DFT results

## Zn2As2O7 (space group C2/m)
PET-OMat-S (machine-learned potential) results
volume: 12 A^3/atom
measured: Zn2As2O7 (C2/c): volume 12.13 Å³/atom (240 K, diffraction)

## trigonal Cd2MgO3 (space group P3m1, trigonal)
GGA-PBEsol results
volume: 15 A^3/atom

## Ru2Cu (space group I4/mmm)
SOGGA results
volume: 13 A^3/atom

## tetragonal GeP (space group I4mm, tetragonal)
HSE06 results
volume: 18 A^3/atom
measured: GeP (C2/m): volume 20.75 Å³/atom (90 K, diffraction)

## tetragonal Al2MoRhRu2 (space group P4mm, tetragonal)
PET-OMat-S (machine-learned potential) results
volume: 14 A^3/atom

## orthorhombic AgAu6Li (space group Cmmm, orthorhombic), uniaxially strained by -1.5% along [010]
MACE-MPA-0 (machine-learned potential) results
volume: 18 A^3/atom

## cubic Au3NbTe4 (space group P-43m, cubic), ε_biax = -1% in the (110) plane
TM results
volume: 29 A^3/atom

## cubic La2PdPt (space group Fm-3m, cubic)
r²SCAN results
volume: 24 A^3/atom

## monoclinic CuLaMgP2 (space group Cm, monoclinic)
r²SCAN results
volume: 21 A^3/atom

## Zr2RuRh (space group Fm-3m)
GGA-PBEsol results
volume: 17 A^3/atom

## trigonal Rh9TiZr2 (space group P-3m1, trigonal)
r²SCAN results
volume: 15 A^3/atom

## tetragonal Ba3S6Ti2 (space group I4/mmm, tetragonal), ε_biax = -0.5% in the (001) plane
MACE-MPA-0 (machine-learned potential) results
volume: 26 A^3/atom

## tetragonal IrLaSr2Y (space group P4/mmm, tetragonal)
GGA-PBEsol results
volume: 37 A^3/atom

## hexagonal AgAu3 (space group P-6m2, hexagonal)
TM results
volume: 17 A^3/atom

## LiCuSc2Se4 (space group I-42m)
GGA-PBEsol results
volume: 24 A^3/atom

## Sc2GaAlN4 (space group P4/mmm), +2.4% biaxial strain in the (001) plane
PET-OMat-S+D3(BJ) (machine-learned potential) results
volume: 11 A^3/atom